Simulation summary

Pt2AgSn (space group Fm-3m, no. 225) was studied in PBEsol, where its V/N equals 16.6 Å³ per atom.
Within PBEsol, SnC (space group P42/mnm) is found to have a frequency of the lowest Γ-point optical mode (negative values denote imaginary frequencies) of 45.27 1/cm.
LaH2Br (space group R-3m, no. 166) (at 1.5 GPa) was studied in rVV10 (remark: without LO-TO splitting), where its highest phonon wavenumber at q = 0 (without LO–TO splitting) equals 1110 1/cm.
InAl7As5P3 (space group R3m) was studied in PET-OMat-S+D3(BJ) (machine-learned potential), where its formation energy from the elements equals -0.41 eV atom⁻¹.
Within HSE06, In4N2PSb (space group Cm) is found to have a computed bandgap of 0.00 eV.
Within r2SCAN, Cu2HfSTe2 (space group C2/m, no. 12) is found to have a frequency of the lowest Γ-point optical mode (negative values denote imaginary frequencies) of 38.34 1/cm, a mean phonon thermal conductivity κ_ph at a temperature of 300 K of 2.925 W/m-K and a directionally averaged lattice thermal conductivity at room temperature without isotope scattering of 2.949 W/m-K.
Cu3Sn4 (space group C2/m, no. 12) (+3.38% shear strain between [100] and [010]) was studied in PBEsol, where its frequency of the lowest Γ-point optical mode (negative values denote imaginary frequencies) equals 67.18 1/cm.
Experimentally, CdCN2 (R-3m) has a volume of 13.10 Å³/atom (diffraction). cadmium carbodiimide (space group R-3m, no. 166) was studied in PET-OMat-S (machine-learned potential), where its V/N equals 13.7 Å³ per atom.
Li2PdSb (space group F-43m, no. 216) was studied in PET-OMAD-S (machine-learned potential) (remark: without LO-TO splitting), where its highest phonon wavenumber at q = 0 (without LO–TO splitting) equals 364 1/cm.
Y2Ir2Cd (space group Immm, no. 71) was studied in r2SCAN, where its density of electronic states g(E) within roughly 0.2 eV on either side of the Fermi level equals 0.572 states/eV per atom, its orientationally averaged unscreened plasma frequency equals 3.165 eV and its orientation-averaged ρλ product equals 20.89 10⁻¹⁶ Ω m².
Within PBEsol, WPt (space group Amm2) is found to have a V/N of 15.1 Å³ per atom.
AuSn2 (space group C2/c, no. 15) was studied in PBEsol, where its density of electronic states g(E) within roughly 0.2 eV on either side of the Fermi level equals 0.415 states/eV per atom, its orientationally averaged unscreened plasma frequency equals 7.395 eV and its orientation-averaged ρλ product equals 10.34 10⁻¹⁶ Ω m².